Formula	Symmetry	Case	Method	Remark	Average volume per atom [A^3/atom]	experiment
CaAgI2Br	C2	-	r2SCAN	-	34.0	-
AsHgKSr	F-43m	-	PBEsol	-	28.6	-
Ir$_3$Li$_3$Si$_2$SnTi$_3$	Imm2	under biaxial strain of +1.5% in the (100) plane	PBEsol	-	14.0	-
HfLa$_2$Y	Pmmm	-	AM05	-	29.6	-
AlSnTi$_2$	I-4m2	-	HSE06	-	17.5	-
rocksalt CdS	Fm-3m	under biaxial strain of -1% in the (110) plane	rVV10	-	20.8	unstrained CdS (F-43m): volume = 24.81 Å³/atom (diffraction)
CuLaY$_2$	P4mm	-	SevenNet-l3i5 (machine-learned potential)	-	28.8	-
Ti4In3	P6/mmm	-	r2SCAN	-	19.0	-
ordered In$_{0.25}$Ga$_{0.75}$P$_{0.25}$Sb$_{0.5}$As$_{0.25}$	Pmm2	-3% uniaxial strain parallel to [001]	r2SCAN+D3(BJ)-ATM	-	25.9	-
CuRhZr$_4$	P4/mmm	-	PET-OMAD-S (machine-learned potential)	-	18.7	-
Ge$_3$Si$_8$Sn	P3m1	-	HISS+SOC	-	21.5	-
rock-salt InN	Fm-3m	-	LDA	-	12.2	InN (P63mc): volume = 15.39 Å³/atom (diffraction)
Te$_2$Zr	R-3m	-2.4% uniaxial strain parallel to [11-20]	r2SCAN+D3(BJ)	-	31.5	-
O$_4$Sn$_2$Ti	P-3m1	-	CAM-B3LYP	-	17.2	-
AlGaMg$_3$S$_6$	R3m	-	OFR2	-	20.6	-
CuLaS$_2$	Pmma	-	PBEsol0	-	24.1	CuLaS2 (P21/c): volume = 20.70 Å³/atom (diffraction)
B2 AlCo	-	-	MACE-MPA-0 (machine-learned potential)	-	11.6	-
InGaPSb	R3m	-	PBEsol	-	27.0	-
GdOSi	C2/m	-1% uniaxial strain parallel to [11-20]	PBEsol	-	17.3	-
BiGa$_4$Sb$_3$	I4mm	-	r2SCAN+D3(BJ)	doubtful: it relaxed to a cell whose proportions differ from the given one's by over 8%	26.2	-
ordered Sc$_{0.4}$In$_{0.4}$Ga$_{0.2}$N	R-3m	-	PET-OMAD-S (machine-learned potential)	-	11.4	-
BeMg$_4$Se$_2$Te$_3$	Imm2	-	HSEsol	-	27.7	-
ordered Hf$_{0.5}$Zr$_{0.5}$Ge	R-3m	-	PBEsol	-	19.6	-
AlZn$_3$Zr$_2$	Pmm2	-	HSE12s	-	17.6	-